PBEsol ΔSCF, scaled to measurement run on orthorhombic calcium hafnium oxide in Pnma, no. 62 finished: est. first 4f-to-5d transition energy of Ce(III) in absorption = 3.78 eV
r²SCAN with independent particles and HSE06's gap, at long wavelengths run on Si6O11(C4H10N2)(OH)2 in C2/c, gap: HSE06, wavelength: 589, thickness: 500 finished: n(0) (IPA) = 1.47, IPA birefringence Δn(0) in the static limit = 0.010
r2SCAN run on MnAu2 in I4/mmm, no. 139 finished: elastic shear modulus = 33 GPa, Young's modulus (Y) = 91 GPa
r2SCAN run on niobium(II) sulfide in Fm-3m, no. 225 finished: maximum on-site magnetic moment = 0.83 μB, magnetisation μ0M = 0.00 T, unsigned degree of spin polarisation at EF = 0.00 %, magnetic energy difference ΔE = E_other − EFM (lowest-energy other order) = -44.3 meV per magnetic atom
BEEF-vdW run on TaW in Fd-3m, no. 227 finished: V/N = 17 Å³ per atom
HSEsol run on Cs16NaAg7Nd8Br48 in Fm-3m, no. 225 finished: heat of formation = -1.8 eV/atom
r²SCAN+U run on MgV2O4 in I41/a, no. 88, neutral vacancy on the vanadium sublattice, V-rich chemical potentials finished: energy of formation = 4.0 eV
r2SCAN run on sodium zirconium oxide in C2/m, no. 12, without spin polarization finished: heat of formation = -2.8 eV/atom [expt.: Na2ZrO3 (C2/c): formation enthalpy = -1686 kJ/mol (powder, 298.15 K, hydrofluoric-acid solution calorimetry)]
r²SCAN+rVV10 run on Sn2(BF4)F3 in Pnma finished: V/N = 15 Å³ per atom [expt.: Sn2(BF4)F3 (P21/c): volume = 16.80 Å³/atom (diffraction)]
r²SCANh run on KCu2VSe4 in Ama2, no. 40 finished: computed band-gap energy = 1.6 eV
r2SCAN run on CrB in Cmcm, (130) surface finished: surface energy σ = 3.2 J/m²
r2SCAN run on fluorite-type gadolinium dihydride finished: heat of formation = -0.7 eV/atom [expt.: formation enthalpy = -45.5 kcal/mol (298 K)]